[DFT-r2SCAN] orthorhombic BiFeO4 [Cmmm]: atomic volume = 12 Å^3/atom
[r2SCAN+D4] orthorhombic HfNF [Pmmn]: atomic volume = 13 Å^3/atom
[DFT-r2SCAN] ZrGeO4 [I41/amd]: atomic volume = 12 Å^3/atom [observed: ZrGeO4 (I41/a): volume = 10.41 Å³/atom (diffraction)]
[DFT-r2SCAN] tetragonal sodium zinc antimonide [P4/nmm]: atomic volume = 24 Å^3/atom [observed: volume = 24.61 Å³/atom (diffraction)]
[DFT-r2SCAN] monoclinic KTlBi2S4 [P2/m]: atomic volume = 27 Å^3/atom
[DFT-r2SCAN] chalcopyrite-type zinc tin phosphide: atomic volume = 23 Å^3/atom
[r2SCAN+rVV10] K3Be2F7 [C2221]: atomic volume = 15 Å^3/atom
[DFT-r2SCAN] tetragonal YbRu2As2 [I4/mmm]: atomic volume = 18 Å^3/atom